Computed values

Formula	Space group	Case	Functional	Remark	Result	experimental value
magnesium bismuth titanium oxide MgBi2TiO6	R3	-	LDA	-	a-axis length 5.523 Å; length of lattice vector c 13.64 Å; mass density 8.104 g cm⁻³; mean NN distance 2.020 Å	-
lithium cobalt tin oxide Li10CoSn3O12	C2	-	r2SCAN	-	calculated band gap on the k-point mesh, which may exceed the true gap (0 if below 0.1 eV) 1.70 eV	-
Sn3Si2C3	P3m1	-	LDA	-	mean density of states in a window of roughly ±0.2 eV centred on EF 0.188 states/eV per atom	-
Mg4SnSiO8	F-43m	-	PBEsol	-	calculated band gap 3.1 eV	-
GeSb2S4	R3m	-	rVV10	-	formation energy per atom -0.3 eV per atom	-
AgVF5	Pnma	-	PBE+U	-	net magnetic moment μ 0.0 μB/atom	-
BiOBr	Pnma	+0.75% biaxial strain in the (001) plane	PET-OMat-S (machine-learned potential)	-	average volume per atom 23 Å³/atom	unstrained BiOBr (P4/nmm): volume = 20.64 Å³/atom (diffraction)
B2 TiNi	-	at 9 GPa	r2SCAN	without LO-TO splitting	ω_max(Γ) 235 cm^-1	-
ABW-type CsAlSiO4	-	+1.2% shear strain between [010] and [001]	HSE06	-	calculated band gap 6.4 eV	-
bismuth telluride Bi2Te3	R-3m	-	MACE-MPA-0+D3(BJ) (machine-learned potential)	without LO-TO splitting	ω_max(Γ) 156 cm^-1	highest zone-centre phonon = 134 cm⁻¹ (tetradymite, Raman spectroscopy)
SbGa2P3	Imm2	-	PET-OMat-S (machine-learned potential)	-	average volume per atom 23 Å³/atom	-
beta-tin Ge	-	-	LDA	-	mean density of states in a window of roughly ±0.2 eV centred on EF 0.383 states/eV per atom; Fermi-surface average of vF 13.66 10⁵ m/s	-